Calculated properties

Calculations on Br1 Cs1 F6 in R-3m ((11-20) in-plane biaxial strain of +2.25%) with HISS+SOC yield a V/N of 20.6 Å³/atom. In the lab, unstrained Br1 Cs1 F6 (R-3) shows a volume of 17.48 Å³/atom (diffraction).
Calculations on Ge1 Si3 in P3m1 with GFN1-xTB (tight binding) yield a V/N of 22.6 Å³/atom.